DFT results

According to DFT-PBE, antimony trifluoride (SbF$_{3}$) (space group R$\bar{3}$) has a cell volume per atom of 21.9 Å³/atom. In the lab, SbF3 (Ama2) shows a volume of 16.76 Å³/atom (diffraction).

According to DFT-r2SCAN, Cu2GaSiPS3 (space group Pmn21) has a cell volume per atom of 18.1 Å³/atom.

According to DFT-r2SCAN, H$_{3}$NTh$_{2}$ (space group P$\bar{3}$m1) has a cell volume per atom of 12.4 Å³/atom.

According to DFT-r2SCAN, CsHf$_{2}$LaS$_{6}$ (space group C2/m) has a cell volume per atom of 33.3 Å³/atom.

At the r²SCAN+U+rVV10 level, Cl$_{5}$K$_{2}$Mn (space group P4/mmm) shows a cell volume per atom of 28.1 Å³/atom.

At the DFT-r2SCAN level, K2WO4 (space group Fd-3m) shows a cell volume per atom of 17.6 Å³/atom. As measured, K2WO4 (C2/m) has a volume of 18.36 Å³/atom (diffraction).

At the DFT-r2SCAN level, C$_{2}$Na$_{2}$Pd (space group Pnnm) shows a cell volume per atom of 18.2 Å³/atom.

At the DFT-r2SCAN level, As$_{2}$CdSi$_{2}$ (space group P1) shows a cell volume per atom of 23.1 Å³/atom.